Calculated properties

tetragonal Na₂Fe₂OSe₂ (I4/mmm) by PET-OMat-S (machine-learned potential) => elastic constant C44 20.81 GPa, Poisson's ratio (Hill average) 0.270, longitudinal speed of sound in a polycrystal 4.519 km/s, transverse speed of sound in a polycrystal 2.538 km/s, elastic Debye temperature 317.6 K; vs measured: Debye temperature = 277 K (polycrystal, calorimetric, T^3 term of low-temperature heat capacity)
(100) tetragonal Hf₃Al₂ surface (P4₂/mnm), 15.0-Å-thick slab by r2SCAN+SOC => density of states within about 0.2 eV of the Fermi level 0.986 states/eV per atom
Mn₂Bi₃, (0001)-oriented film, thickness ≈ 9 Å, Cr substituted for the outermost Mn by HSE06 => density of states within about 0.2 eV of the Fermi level 0.436 states/eV per atom, spin polarisation near the Fermi level 19.79 %, largest spin moment on one atom 4.210 μB
tetragonal Zr₂Cu₂Zn (P4/mbm), Li on the Zn site, substituted fraction x = 1/6 by vdW-DF3-opt2 (remark: doubtful: it includes the strain energy of another functional's geometry) => substitution energy 1.0 eV
hexagonal Ti₃FePd₁₂ (P-6m2), neutral B in an interstitial position, supercell size: 48 atoms, reference: pure elements by optPBE-vdW (remark: doubtful: it includes the strain energy of another functional's geometry) => formation energy 0.8 eV
orthorhombic Sr₃GeO (Imma) by r²SCAN => formation energy -1.6 eV/atom
orthorhombic Pt₅Ni (Cmmm) by MEAM (force field) => volume 14 Å³/atom
trigonal MgZn₃S₂Te₂ (P3m1) by SCAN+rVV10 => computed widest gap near the Fermi level 0.428 eV, computed gap between filled and empty levels 0.428 eV
Ti5In (P-62m), (10-10) surface, 8.7 Å film by r2SCAN+SOC => density of states within about 0.2 eV of the Fermi level 1.493 states/eV per atom
Sr2SbBr (R-3m), (11-20) surface, 11.9 Å film by LAK (remark: doubtful: it includes the strain energy of another functional's geometry) => surface energy 0.6 J/m2
Ag3PSe4 (Pmn21) by PET-MAD-S 1.6 (machine-learned potential) => bulk modulus 41 GPa
tetragonal FeSi₂ (iron disilicide) (P4/mmm), Ge on the Si site, substituted fraction x = 1/16 by LDA => density of states within about 0.4 eV of the Fermi level 0.425 states/eV per atom
tetragonal Mo₁₀B₄AsP (I422) by HSE06 => volume 12 Å³/atom
cubic Ba₂ZrCrO₆ (Fm-3m), Mo on the Cr site, substituted fraction x = 1/4 by r2SCAN+rVV10 => density of states within about 0.4 eV of the Fermi level 0.190 states/eV per atom, spin polarisation near the Fermi level 99.56 %, net spin moment of the cell 8 μB, largest spin moment on one atom 2.293 μB
trigonal SnHgS₂ (P3m1), Bi on the S site (site 1 of 2), substituted fraction x = 1/18 by r2SCAN+rVV10 (remark: doubtful) => substitution energy 2.2 eV
tetragonal Zn₃GaO₄ (I-42m), neutral Ga antisite on the Zn site (site 1 of 2), supercell of 32 atoms by r²SCAN => density of states within about 0.4 eV of the Fermi level 0.101 states/eV per atom